DFT results

crystal & symmetry & case & experimental value & theory & remark & result \\
\hline
SiS$_2$ & P2$_1$/c & atomically thin sheet, 1 monolayer & - & PBE+D3 & - & ionization potential (IP) 6.51 eV \\
PdAl$_2$ & Fm-3m & (311) facet, film thickness 5.3 Å & - & LDA & - & N(E) within ~0.2 eV of E$_F$ 0.640 states/eV per atom \\
Si4GeC & Pm & - & - & GFN1-xTB (tight binding) & - & N(E) within ~0.4 eV of E$_F$ 0.256 states/eV per atom \\
ScBi$_2$FeO$_6$ & R3 & - & - & GGA-PBEsol & - & maximum atom-resolved spin moment 3.938 μ_B \\
Ga$_2$AlPAs$_2$ & I-4m2 & (100) facet, film thickness 5.9 Å & - & GGA-PBE & - & electron affinity χ 4.96 eV \\
LiAg$_2$ & P2/m & (001) facet, film thickness 13.5 Å & - & r²SCAN & - & E$_{surf}$ 0.78 J m-2 \\
HfTi$_2$Si$_3$C$_6$ & Cm & - & - & GGA-PBE & - & shortest nearest-neighbor distance 1.910 Å \\
InGa$_3$As$_3$Sb & Cm & (010) facet, film thickness 10.4 Å & - & r²SCAN & doubtful: it includes the strain energy of another functional's geometry & E$_{surf}$ 0.56 J m-2 \\
YScInN$_3$ & - & thin film exposing the (010) face, approximately 7 Å thick, indexed in the ordered unit cell, with La on the outermost Y sites & - & SCAN & - & electron affinity χ 1.89 eV \\
ordered In$_{0.8}$Ga$_{0.2}$Sb & Imm2 & (100) facet, film thickness 9.1 Å & - & r²SCAN & - & electron affinity χ 3.85 eV \\
Co$_2$TaNb$_5$S$_{12}$ & P321 & - & - & RPBE & doubtful: it includes the strain energy of another functional's geometry & formation energy from the elements -0.88 eV per atom \\
rock-salt HfN & Fm-3m & (001) surface, 9.0 Å film & - & GGA-PBEsol & - & E$_{surf}$ 1.80 J m-2 \\
ordered AlAs$_{0.5}$P$_{0.5}$ & P3m1 & neutral aluminum antisite on the phosphorus site (site 1 of 2), simulation box of 32 atoms & - & HSE & - & calculated HOMO-LUMO energy gap ΔE$_{HL}$ 0.000 eV \\
Al4B4As5PSb2 & P1 & - & - & GGA-PBEsol & - & N(E) within ~0.4 eV of E$_F$ 0.135 states/eV per atom; mixing enthalpy with respect to Cm Al$_2$B$_2$As$_3$Sb and Cm Al$_2$B$_2$P$_3$Sb 4.138 meV atom⁻¹ \\
MgZn2O3 & Imm2 & - & MgZn2O3 (alloy, P63mc): band gap = 3.99 eV (film, optical transmission) & HSE06@PBE & - & calculated minimum direct energy gap 3.150 eV \\
Ba$_3$Al$_3$SiGe$_2$ & R32 & (10-10) facet, film thickness 8.7 Å & - & GGA-PBEsol & doubtful: it includes the strain energy of another functional's geometry & E$_{surf}$ 0.92 J m-2 \\